According to r²SCAN, CoNiAl3 in Imm2 (-1% biaxial strain in the (100) plane) has an a-axis length of 2.783 Å, a unit-cell edge length b of 3.614 Å, a unit-cell edge length c of 12.64 Å, a mass density of 5.185 g/cc, a mean nearest-neighbor separation of 2.381 Å and a min. Co–1NN distance of 2.371 Å.
At the revTPSS level, La2Ru2GaSi in P4mm (on the lattice of La2Ru2SnSi) shows a density of states within about 0.2 eV of the Fermi energy of 0.850 states/eV per atom.
At the HSE06+D3 level, nitrogen(IV) oxide (NO2) in #2 (P = 4.5 GPa) shows an average volume per atom of 11 Å3/atom. Experimentally, NO2 (P21/c) at ambient pressure has a volume of 13.54 Å³/atom (228 K, diffraction).
According to r²SCAN, CsKNa2Te2 in P21/m has an energy relative to the P4mm ordering of -4.505 meV per atom.
According to HSE06+D3(BJ), C3H5N3O4 in Cc (at 1.5 GPa) has a calculated band-gap energy of 5.1 eV.
According to LDA, L12 AgCu3 in #221 (using the PdCu3 cell parameters) (remark: doubtful: the k-mesh, or the interpolation on it, may be too coarse) has a density of states within about 0.2 eV of the Fermi energy of 0.325 states/eV per atom and an average Fermi velocity of 8.849 10⁵ m/s.
At the MACE-MPA-0 (machine-learned potential) level, MgMn3SeTe3 in #38 (remark: not the ground state; without LO-TO splitting) shows a highest-frequency Γ mode without LO–TO splitting of 248 cm⁻¹.
According to r²SCAN, ullmannite-type IrBiS (uniaxial [001] strain of -2.4%) has a calculated Eg (direct) of 1.315 eV.
According to r²SCAN, Sc5Ag4Al in #123 has a second-order elastic constant C33 of 113.7 GPa, a second-order elastic constant C44 of 55.81 GPa, a ν (Hill average) of 0.317, a longitudinal wave speed cL in a polycrystal of 4.868 km/s, a transverse elastic wave velocity in the polycrystal of 2.520 km/s and a Debye temperature ΘD from the average sound velocity of 310.4 K.
According to HSE, K2AlGaSe4 in C2 (C2 order with 33% unlike pairs) has an E_rel (reference: C2 ordering, 100% unlike pairs) of -0.948 meV per atom.
At the HSE level, ScMn2In4 in I4/mmm shows an average volume per atom of 22 Å3/atom.
According to r²SCAN, Lu3AlO in #221 has a compression modulus of 97 GPa.